Calculated properties

Compound & Symmetry & Case & Theory & Remark & Computed bandgap energy [eV] & expt. \\
\hline
AlAsSiSe & P3m1 & - & RS-DDH & - & 1.51 & - \\
ordered Ga$_{0.25}$Sc$_{0.25}$In$_{0.5}$N & #8 & +1% biaxial strain parallel to (100) & r²SCAN & - & 1.42 & - \\
YSeF & #129 & - & HSE06 & - & 2.09 & - \\
Al$_{3}$ScC$_{3}$ & #194 & - & GW (G₀W₀@HSE06) & - & 1.00 & - \\
GaBaGe & #187 & keeping the BaAuGe lattice & PBEsol & - & 0.00 & - \\
TaLuS$_{4}$ & #15 & - & HSE06 & - & 1.13 & - \\
GaIn$_{2}$P$_{3}$ & #119 & - & PBEsol0 & - & 2.15 & - \\
InGaAlP3 & P3m1 & - & vdW-DF-cx & - & 1.07 & - \\
ordered PbSe$_{0.5}$Te$_{0.5}$ & #26 & - & SCAN0 & - & 1.99 & PbSe0.5Te0.5 (alloy, Fm-3m): band gap = 0.3 eV (300 K, optical gap) \\
ordered Si$_{0.5}$Ge$_{0.5}$ & #51 & - & revM11 & - & 4.52 & Si0.5Ge0.5 (alloy, amorphous): optical gap = 1.45 eV (film, hydrogenated a-Si,Ge:H, about 50 at.% Ge, glow discharge, Tauc plot) \\
AlSiP & Cm & - & DSH+SOC & - & 1.83 & - \\
Co$_{3}$Ni$_{2}$ & #139 & - & HSE06 & - & 0.00 & - \\
Mg$_{3}$BeTe$_{4}$ & #121 & - & B3LYP+SOC & - & 3.48 & - \\
stannite Cu2HgGeS4 & I-42m & -1% biaxial strain in the (110) plane & LDA & - & 0.00 & unstrained Cu2HgGeS4 (high-temperature orthorhombic, Pmn21): band gap = 1.6 eV \\
AlCoIrNb & #216 & - & MN12-SX & doubtful & 0.47 & - \\
MoN$_{2}$ & #194 & P = 10 GPa & GLLB-SC & - & 1.65 & - \\
Bi$_{2}$ScSbSe$_{2}$Te$_{4}$ & #6 & - & HSE06+D3(BJ) & - & 0.93 & - \\
GaBr$_{2}$I & #194 & - & WC & - & 0.81 & - \\
InAl4N2As3 & I-4m2 & on the lattice of GaAl4N2As3 & M06-SX & - & 0.00 & - \\
rutile TiO$_{2}$ & #136 & applied [110]–[001] shear of +3.6% & LC-ωPBE & - & 8.76 & unstrained TiO2 (rutile, P42/mnm): band gap = 3.0 eV (direct) \\
Al$_{2}$GaLuS$_{6}$ & #160 & - & HSE06 & - & 2.29 & - \\
Mo$_{5}$WN$_{3}$ & #156 & - & HSE06 & - & 0.00 & - \\
cubic Laves phase Co$_{2}$Yb & - & - & HSE06 & - & 0.00 & - \\
InAl4N5 & Imm2 & -1% biaxial strain in the (001) plane & HSE06 & - & 3.42 & Al0.8In0.2N (alloy, P63mc): band gap = 4.24 eV (film, along c, 300 K, spectroscopic ellipsometry) \\
ordered LaAgSb$_{0.5}$P$_{0.5}$ & #187 & - & HSE06 & - & 0.00 & - \\
K$_{4}$FrBr$_{5}$ & #71 & [010] axis strained uniaxially by +2.4% & r²SCAN & - & 4.73 & - \\
In$_{2}$BaTe$_{4}$ & #66 & - & r2SCANh+SOC & - & 1.60 & - \\
Au2GaBS4 & I-4 & - & HSE06 & - & 1.63 & - \\
Ca$_{2}$AsCl & #123 & - & LDA & - & 0.00 & - \\
Cd$_{2}$MgSTe$_{2}$ & #156 & - & HSE06 & - & 1.58 & - \\
GaCdInF$_{6}$ & #149 & +3.6% biaxial strain in (0001), no Poisson relaxation & r²SCAN & - & 3.16 & - \\
CdCu$_{2}$SiSe$_{4}$ & #121 & - & r²SCAN & - & 0.75 & - \\